Simulation summary

At the rev-vdW-DF2 level, BaCdAsF [P4/nmm] (+3% strain applied along the [001] axis) shows an electron effective mass of 0.18 m_0.

According to DFT-r2SCAN, Hf3Zr3N4O6 [Cm] (+3% uniaxial strain along [010]) has an E(ε) − E(0) of 8.953 meV per atom and a uniaxial stress (+ tensile, − compressive) of 6.954 GPa.

According to DFT-PBEsol, Fe2BiAsO6 [R3] (spins antiparallel between neighbouring (10-11) planes) has an atomic volume of 12.2 A^3/atom.

According to DFT-PBEsol, V2O5 [R-3m] (remark: doubtful: it relaxed to a cell whose proportions differ from the given one's by over 8%; without LO-TO splitting) has a highest Γ-point phonon frequency of 1050 cm⁻¹. In the lab, V2O5 (Pmmn) shows a highest zone-centre phonon of 992 cm⁻¹ (Raman spectroscopy).

According to MACE-MPA-0 (machine-learned potential), Zn2Ta2O7 [Fd-3m] has a Voigt–Reuss–Hill shear modulus of 71.62 GPa, a Hill Young's modulus EH of 183.5 GPa, an elastic stiffness c11 of 258.7 GPa, an elastic stiffness c12 of 79.85 GPa, an elastic stiffness c44 of 61.71 GPa and a VRH Poisson's ratio of 0.281.

At the DFT-PBE level, Pb2Sn2Se3S [I4/mmm] (2 GPa) shows an atomic volume of 27.2 A^3/atom.

According to revPBE+D3, Cu2InAlO4 [P-31m] has an electron effective mass of 0.50 m_0.

According to DFT-PBE, wurtzite ZnS has a reciprocal of the direction-averaged inverse hole effective mass of 0.441 m_0. When ZnS (P63mc) is measured, the hole mass is 1.4 m_e (along c, top).

According to rev-vdW-DF2, Ge2Si [Imma] (shear strain of +0.75% between the [001] and [100] directions) has a reciprocal of the direction-averaged inverse hole effective mass of 0.081 m_0, an E(ε) − E(0) of 0.248 meV per atom and a shearing stress (τ) of 0.466 GPa.

At the MACE-MPA-0 (machine-learned potential) level, Mg4MnO5 [I4/mmm] shows an elastic stiffness c44 of 107.3 GPa.

At the MACE-MPA-0 (machine-learned potential) level, Li2TaNbO6 [P4/m] (remark: without LO-TO splitting) shows a highest Γ-point phonon frequency of 873 cm⁻¹.

At the DFT-PBEsol level, Pb2HgF6 [I4/mmm] shows a unit-cell edge length a of 4.525 angstrom, a unit-cell edge length c of 14.07 angstrom, a calculated density of 8.405 g/cm³ and a mean distance to the closest neighbouring atom of 2.321 angstrom.

According to GFN1-xTB (tight binding), InGaAl5As7 [Cm] (+1% uniaxial strain along [010]) has an E(ε) − E(0) of 0.445 meV per atom and a uniaxial stress (+ tensile, − compressive) of 0.615 GPa.

According to DFT-r2SCAN, a sheet of ZrSSe has an average two-dimensional elastic modulus E2D of 72.54 N/m.

According to SevenNet-l3i5 (machine-learned potential), LiScTaS4 [P2/m] has an E_form of -1.39 eV per atom.

According to HSE06@PBE, Zr3Si3N8 [P-6] has a calculated minimum direct energy gap of 3.304 eV.

At the PBE+U level, Ba3MnRhO6 [C2/c] shows an atomic volume of 15.6 A^3/atom.

At the MS2 level, LaFe2Pb2 [I4/mmm] shows a DOS within ~0.2 eV of EF of 0.615 states/eV per atom, a spin polarisation of the electronic states near the Fermi level of -29.21 % and a largest on-site spin moment of 2.783 μ_B.

At the DFT-r2SCAN level, Ga3As2Sb [I-4m2] shows an atomic volume of 24.7 A^3/atom.

According to DFT-PBEsol, α-TeO2 has a calculated minimum direct energy gap of 2.926 eV. When it is measured, the smallest direct gap is 3.79 eV (alpha-TeO2 (paratellurite), powder, diffuse reflectance spectroscopy).

At the DFT-r2SCAN level, GaAl2As3 [P3m1] (+1.2% isotropic strain within the (0001) plane) shows a calculated minimum direct energy gap of 1.349 eV.

According to DFT-PBE, YCrO3 [R-3c] has an E_form of -2.75 eV per atom.

At the DFT-PBEsol level, W3MoSi8 [C2/m] shows a shortest center-to-vertex distance in the W coordination polyhedron of 2.609 angstrom and a maximum first-shell bond length around tungsten of 2.621 angstrom.

At the LAK level, CsK [Pm-3m] (-1% isotropic strain within the (001) plane) shows a DOS within ~0.2 eV of EF of 0.895 states/eV per atom, a mean carrier speed at the Fermi energy of 4.731 10⁵ m/s, an E(ε) − E(0) of -0.021 meV per atom and an average in-plane stress (tensile positive) of 0.005 GPa.

According to r2SCAN+rVV10, MoSi [P213] (+2.4% isotropic strain within the (110) plane) has an atomic volume of 14.7 A^3/atom.

At the DFT-PBE level, PbHfO2S [P4/mmm] (12 GPa) shows a unit-cell edge length a of 4.041 angstrom, a unit-cell edge length c of 4.965 angstrom, a calculated density of 9.210 g/cm³, a mean distance to the closest neighbouring atom of 2.280 angstrom, a shortest center-to-vertex distance in the Hf coordination polyhedron of 2.021 angstrom and a maximum first-shell bond length around hafnium of 2.021 angstrom.

At the optB88-vdW level, ZrIrSi [Pnma] shows a DOS within ~0.4 eV of EF of 0.558 states/eV per atom.

According to DFT-PBE, Hf3ZrO8 [I-42m] has an E − E(Pmm2 ordering) of 0.093 meV per atom.

At the GW (G0W0 from LDA) level, SnSiO4 [Cmmm] (+1% isotropic strain within the (010) plane) shows a calculated band gap Eg of 3.96 eV.

At the DFT-PBEsol level, a sheet of HfZrSn2Se8 (uniaxial ε = -2.4% along the shortest lattice translation) shows an in-plane uniaxial stress (+ tensile, − compressive) of -0.625 N/m.

According to DFT (LDA), Tl4GeSnF12 [P-3m1] has an E_form of -2.38 eV per atom.

At the DFT-r2SCAN level, CuFeSe2 [R-3m] (initial space group R-3m) shows a magnetic moment per atom of 0.79 Bohr magnetons per atom.